crystal	symmetry	functional	volume per atom [A^3/atom]	lab value
diamond-cubic Ge	Fd3̄m	PW91	23.9	volume 22.63 Å³/atom (diffraction)
ScBiAl2O6	R3	PBEsol	10.4	-
Ta3NbC3	Cm	PET-OMat-S (machine-learned potential)	12.5	-
CuAl3	R-3m	PET-OMat-S (machine-learned potential)	15.1	-